In2SiO5 (#58) by HSE06 → computed least direct gap 4.03 eV, computed band gap with spin-orbit coupling 3.88 eV, density 4.90 g/cm³, energy above competing phases 52 meV/atom
MgAl2S4 (magnesium thioaluminate) (#166) by HSE06 → computed least direct gap 3.10 eV [lab value: MgAl2S4 (Pnma): band gap = 4.33 eV (single crystal, 13 K, optical absorption)]
ZnIn2SiAs4 (#82) by HSE06 → computed least direct gap 1.03 eV, density 5.21 g/cm³, energy above competing phases 16 meV/atom
LiInS2 (Pna21) by HSE06 → computed least direct gap 3.32 eV [lab value: band gap = 3.57 eV (orthorhombic wurtzite-type (beta-NaFeO2 type), single crystal, 300 K, optical absorption edge)]